Simulation summary

compound  space group  system  experiment  functional  remark  result
Al5RuTi2  Cmmm  -  -  PET-MAD-S 1.6 (machine-learned potential)  -  volume per atom 15 A^3/atom
aluminium phosphide (AlP)  P4_2/mnm  +1% biaxial strain in the (100) plane  unstrained AlP (F-43m): electron mobility 80 cm²/(V s) (295 K, Hall mobility)  PBEsol on HSE06 bands + spin-orbit coupling  -  300 K electron mobility averaged over x, y and z 315.4 cm2/V·s; average electron mobility μ_e parallel to the strain plane at room temperature 405.2 cm2/V·s; out-of-plane component of the electron mobility μ_n under in-plane strain (300 K) 135.8 cm2/V·s; orientation-averaged mobility of holes at room temperature 107.7 cm2/V·s; 300 K average hole mobility in the plane of the applied strain 100.0 cm2/V·s; hole drift mobility perpendicular to the plane of strain (T = 300 K) 122.9 cm2/V·s
yttrium hypocarbide electride  -  +4.5% shear strain between [11-20] and [1-100]  -  PET-OMat-S (machine-learned potential)  without LO-TO splitting  highest-frequency Γ mode without LO–TO splitting 388 cm⁻¹
Al2SbBi  P-4m2  -  -  r²SCAN  -  maximum phonon frequency at Γ (simulation cell) 330.3 cm⁻¹
LaLuCN2O2  P3m1  -  -  r²SCAN  -  volume per atom 15 A^3/atom
CaSr4Ba  P4/mmm  -  -  WC  -  volume per atom 48 A^3/atom
SiGeC3  Cm  -  -  GGA-PBEsol  doubtful: the cell and its end members may not have kept one structure  mixing energy relative to Si2C3 and Ge2C3 in the C2/m structure 4.340 meV atom⁻¹
PtS2  P63mc  +1.6% biaxial strain in the (0001) plane  unstrained PtS2 (P-3m1): volume 18.26 Å³/atom (diffraction)  LDA  -  volume per atom 18 A^3/atom
InIrY2  P4/mmm  -  -  PET-OMAD-S (machine-learned potential)  -  bulk modulus 78 GPa
AgTlI4  I-4  at 3 GPa  -  HISS  -  calculated minimum direct band gap 1.639 eV
RuMo2  Cmme  -  -  GAM  -  near-Fermi-level density of states (DOS, window half-width ≈ 0.2 eV) 1.136 states/eV per atom
Ga5N3As2  R3m  -1% biaxial strain in the (10-10) plane  -  CHGNet 0.3.0 (machine-learned potential)  -  volume per atom 15 A^3/atom
Ge3Sn  C2/m  -  -  GGA-PBEsol  -  volume per atom 26 A^3/atom
Al2TaTi  Cmmm  -  -  r2SCAN+rVV10  doubtful: it includes the strain energy of another functional's geometry  ΔE_f -0.4 eV atom⁻¹
Sn3ZrS6Se2  R-3m  -  -  evGW0@r2SCAN  -  calculated E_g 1.5 eV
Sn4CuPd2  R-3m  -  -  HSE  without LO-TO splitting  highest-frequency Γ mode without LO–TO splitting 210 cm⁻¹